DFT results

At the Boltzmann equation in the hybrid HSE06 level, Mg(OH)F (space group Pnma) shows a wave-like tunneling fraction of κ_L at 300 K from the Boltzmann transport equation with HSE06 of 7.46 %, an anisotropy factor κ_lat(max)/κ_lat(min) at T = 300 K from the BTE with the HSE06 hybrid functional of 2.08, a lowest directional lattice thermal conductivity at 300 K from the Boltzmann transport equation with HSE06 of 6.19 W m⁻¹ K⁻¹, an average phonon linewidth-to-frequency ratio at 300 K from the Boltzmann transport equation with HSE06 of 5.39 %, a direction-averaged lattice thermal conductivity κ_lat at 300 K from the HSE06 phonon BTE of 8.80 W m⁻¹ K⁻¹ and a directionally averaged HSE06 κ_L at 300 K with 20 nm grains of 5.01 W m⁻¹ K⁻¹.

According to r2SCAN, Ra3Ga3N5(101) surface (space group C2/c, No. 15) has an E_surf of 0.67 J/m2.

According to phonons at Γ and the response to a field (r2SCAN), MgCdTe2 (space group P-4m2, No. 115) has a relative permittivity ε_r (static, AMSET input) of 8.8 and an effective POP energy of 24 meV.

According to HSE06, RbCuBr2 (space group Cmcm, No. 63) has a calculated VBM–CBM gap of 3.06 eV.

At the r2SCAN level, GeSi7 (space group P-43m, No. 215) shows a calculated density of 2.73 g/cm3, a decomposition energy (negative if stable) of 4 meV atom⁻¹ and a crystal binding energy relative to isolated atoms of 4.57 eV/atom.

According to Boltzmann equation in PBEsol, BeSnP2 (space group I-42d) (temperature: 300) has an isotropic average of κ_ph at T = 300 K from the Peierls-Boltzmann equation at the PBEsol level of 31.07 W m⁻¹ K⁻¹, a lowest directional κ_L at 300 K from the PBEsol phonon Boltzmann transport equation of 29.16 W m⁻¹ K⁻¹, a max/min anisotropy ratio of κ_lat at 300 K from Boltzmann transport calculations using the PBEsol functional of 1.10, a PBEsol-BTE average phonon linewidth normalized by frequency at 300 K of 0.34 % and a relative contribution of phonon coherences to the lattice thermal conductivity at 300 K (BTE, PBEsol) of 0.41 %.

According to r2SCAN, HfTiN (space group Cmmm) has an intrinsic coherence length ξ_0 of 741 nm, a London magnetic penetration depth of the defect-free crystal from r2SCAN of 62 nm, a λ⟨ω²⟩ (r2SCAN) of 538 meV² and an ω_log (r2SCAN) of 26.1 meV.

According to r2SCAN+rVV10, CdSbSe2Cl(100) surface (space group C2/m, No. 12) has an E_surf of 0.33 J/m2.

According to r2SCAN, Mn8Rh (space group I4/mmm) has a compression modulus of 89 GPa.

At the AMSET without the carriers' screening of phonons (r2SCAN's bands fitted to HSE06's, with spin-orbit coupling) level, CsAl(SeO4)2 (space group P-3) shows a fraction of electron scattering due to polar phonons in the pure crystal at 600 K of 99 %, an n-type power factor anisotropy at 600 K (AMSET, best-axis peak over worst-axis value at the same doping) of 2.0, a peak n-type thermoelectric power factor S²σ at 600 K along the most favorable axis, from AMSET of 1.3 μW/(cm K²), a σ (AMSET, n_e = 10¹⁹ cm⁻³, T = 600 K) of 6 S/cm and an electron mobility at n = 10¹⁹ cm⁻³ and 600 K (AMSET) of 4 cm²/Vs.

At the r2SCAN+rVV10 level, LaLuAl4 (space group R-3m) shows a mean atomic volume of 20.5 Å3/atom.

At the r2SCAN+U level, Ba2CaCoNb2F14 (space group C2/c) shows a modulus of rigidity (G) of 21 GPa and a modulus of elasticity of 57 GPa.

At the DD-r2SCANH with spin-orbit coupling level, CdS2O3·2H2O (space group P21/c, No. 14) shows a calculated VBM–CBM gap of 6.49 eV.

According to r2SCAN, Mg2Co5B4 (space group Pbam, No. 55) has a calculated density of 6.22 g/cm3, a decomposition energy (negative if stable) of 31 meV atom⁻¹, a crystal binding energy relative to isolated atoms of 4.90 eV/atom and a density of states at the Fermi level of 0.26 per eV per atom.

According to r2SCAN, TbNiIn2 (space group Cmcm, No. 63) has a ρ(300 K) of 25.6 μΩ-cm.

At the derived from AMSET without the carriers' screening of phonons (r2SCAN's bands fitted to HSE06's, with spin-orbit coupling), and from the phonons' Boltzmann equation (r2SCAN) level, BeZnSi2P4 (space group I-4) shows a dimensionless figure of merit at 600 K, optimised over electron concentration, with the phonon thermal conductivity scaled from 300 K of 0.1591.

According to r2SCAN, TaMo2Be2 (space group P4/mbm, No. 127) has a modulus of rigidity (G) of 158 GPa and a modulus of elasticity of 384 GPa.

At the r2SCAN level, CuZn2AlTe4 (space group I-42m, No. 121) shows a formation energy from the elements of -0.50 eV/atom.

At the Boltzmann equation in the hybrid HSE06, with Ga's mass set to 114.8 level, CuZn2GaS4 (space group I-42m, No. 121) (temperature: 300, mass of: Ga, mass: 114.8) shows a relative coherence contribution to the lattice thermal conductivity at 300 K (BTE, HSE06, mass of one element modified) of 1.34 %, a relative contribution of four-phonon processes to the scattering of heat-carrying modes at 300 K, from the HSE06 Boltzmann transport equation with the atomic mass of one element modified of 14.4 %, a phonon mean free path at 50% cumulative lattice thermal conductivity at 300 K (BTE, HSE06, one element's mass changed) of 315.5 nm, an a-axis phonon thermal conductivity κ_ph at T = 300 K from HSE06 Boltzmann transport with one element's mass artificially changed of 15.49 W m⁻¹ K⁻¹, a κ_L along b at 300 K (BTE, HSE06, one element's mass modified) of 15.49 W m⁻¹ K⁻¹ and a κ_ph parallel to c at 300 K from the Peierls–Boltzmann equation at the HSE06 level, with one element assigned a different mass of 16.07 W m⁻¹ K⁻¹.

According to an independent-particle absorption spectrum (r2SCAN, shifted to HSE06's gap), La2I3Cl3 (space group P-6, No. 174) (gap: HSE06, wavelength: 589, thickness: 500) has a calculated absorption onset relative to the band gap of 0.05 eV, a real part of the complex refractive index at 589 nm of 2.18 and a birefringence value (Δn) at λ = 589 nm of 0.027.

At the r2SCAN with the coupling to phonons level, MgAl2 (space group Fd-3m) (spin-orbit: if heavy) shows a r2SCAN electronic specific heat coefficient γ, including any spin-orbit correction of 3.52 mJ/(mol K²).

At the r2SCAN level, YCu2Si2(101) surface (space group P4/nmm, No. 129) shows an E_surf of 1.46 J/m2.

At the r2SCAN level, tetragonal Nb4N3 shows a mean atomic volume of 11.9 Å3/atom.

According to HSE06, ZrOTe (space group P4/nmm, No. 129) has a calculated direct band gap of 1.50 eV.

At the r2SCAN+rVV10 level, K2P2S6 (space group Immm, No. 71) shows a net magnetization of 0.00 μ_B/atom.

At the r2SCAN level, MgMnFe (space group Amm2) shows a calculated density of 4.86 g/cm3, a decomposition energy (negative if stable) of 135 meV atom⁻¹, a crystal binding energy relative to isolated atoms of 3.07 eV/atom and a density of states at the Fermi level of 0.48 per eV per atom.

According to r2SCAN+rVV10, Cs2Zn3SnP4 (space group C222) (temperature: 300) has a r2SCAN-BTE phonon thermal conductivity at 300 K, maximised over all directions of 2.35 W m⁻¹ K⁻¹, a κ_L (avg., isotopically pure, 300 K, r2SCAN-BTE) of 2.02 W m⁻¹ K⁻¹, a four-phonon scattering fraction for heat-carrying modes at 300 K from the Boltzmann transport equation with r2SCAN of 12.0 %, a cutoff MFP giving half of the total lattice thermal conductivity at 300 K by the BTE with the r2SCAN meta-GGA of 20.2 nm, a lattice thermal conductivity along the a axis at 300 K from the Boltzmann transport equation with r2SCAN of 1.42 W m⁻¹ K⁻¹ and a lattice thermal conductivity along the b axis at 300 K (BTE, r2SCAN) of 2.35 W m⁻¹ K⁻¹.

According to r2SCAN, rubidium niobate (RbNbO3) (space group P4mm, No. 99) has a calculated density of 4.63 g/cm3, a decomposition energy (negative if stable) of 20 meV atom⁻¹ and a crystal binding energy relative to isolated atoms of 5.83 eV/atom.

According to HSE06, tetragonal copper chromite (space group I41/amd, No. 141) has a maximum on-site magnetic moment of 2.43 Bohr magnetons, a saturation magnetization of 0.00 T and an energetic preference for ferromagnetism over the lowest-lying alternative ordering of -11 meV per magnetic atom. In experiments on it, the ordered moment is 2.61 μB (for Cr, the total of its ferrimagnetic and antiferromagnetic components, at 2 K, by neutron diffraction, on a powder) and the saturation moment per atom is 0.071 μB (tetragonally distorted normal spinel).

According to r2SCAN, with independent particles, Y2Ni5Zn12 (space group R-3m, No. 166) has a thin-film extinction coefficient (k) at λ = 365 nm of 2.65 and a real part of the film's complex refractive index at 365 nm of 2.09.

According to r2SCAN+rVV10, MgPd2 (space group Pnma) has a compression modulus of 133 GPa.

At the r2SCAN+rVV10 level, Mg3HgTe4 (space group I-42m, No. 121) shows a calculated density of 4.83 g/cm3, a decomposition energy (negative if stable) of 10 meV atom⁻¹ and a crystal binding energy relative to isolated atoms of 2.83 eV/atom.